Calculated properties

| Compound | Symmetry | Case | Functional | Calculated Eg^dir [eV] | experiment |
|---|---|---|---|---|---|
| LaIBr₂ | Cmc2₁, #36 | +2% uniaxial strain parallel to [100] | HISS | 4.115 | - |
| epsilon-InSe | - | -1.2% (0001) biaxial strain | r2SCAN+D4 | 1.059 | unstrained InSe (P-6m2): band gap 1.31 eV (4 K, near-band-edge photoluminescence peak) |
| CdSr₂O₃ | I4/mmm, #139 | pressurized to 8 GPa | B3PW91 | 3.850 | - |
| ordered Sc₀.₅Al₀.₂₅Ga₀.₂₅N | R3m, #160 | - | HSE06 hybrid DFT | 2.619 | - |
| HgCdBeTe₃ | P3m1, #156 | - | HSE03 | 1.170 | - |
| SrK2S2 | P-3m1 | - | vdW-DF3-opt2 | 2.586 | - |
| SnHfO₄ | Cmmm, #65 | pressurized to 9 GPa | N12-SX | 4.694 | - |
| ordered Sc₀.₅Al₀.₅N | P4̄m2, #115 | under biaxial strain of +2% in the (110) plane, other dimensions fixed | r2SCAN meta-GGA | 3.354 | - |
| c-BN | - | strained +2.25% in shear between [110] and [001] | DD-r2SCANH | 11.21 | BN (hexagonal (layered), P63/mmc): smallest direct gap 6.42 eV (film, 300 K, photocurrent excitation spectroscopy) |
| AsSCl | P3m1 | - | HSEsol | 2.015 | - |
| SnHgLi₂Te₄ | I4̄2m, #121 | - | Hartree-Fock | 6.548 | - |
| In₃Ru | P4₂/mnm, #136 | strained +2.4% in shear between [001] and [110] | optB88-vdW | 0.567 | - |
| AgCuTlInS4 | I-4 | on the lattice of AgCuTlInSe4 | HSE06 hybrid DFT | 0.396 | - |
| InB3N3P | R3m | - | LAK | 0.774 | - |
| TaK₃SeTe₃ | R3m, #160 | +2.4% strain along [11̄00], no Poisson relaxation | DD-r2SCANH | 2.825 | - |
| cubic perovskite TaKO₃ | - | strained +5.4% in shear between [001] and [110] | HSE06 hybrid DFT | 3.931 | unstrained TaKO3 (Pm-3m): smallest direct gap 4.35 eV (single crystal, spectroscopic ellipsometry) |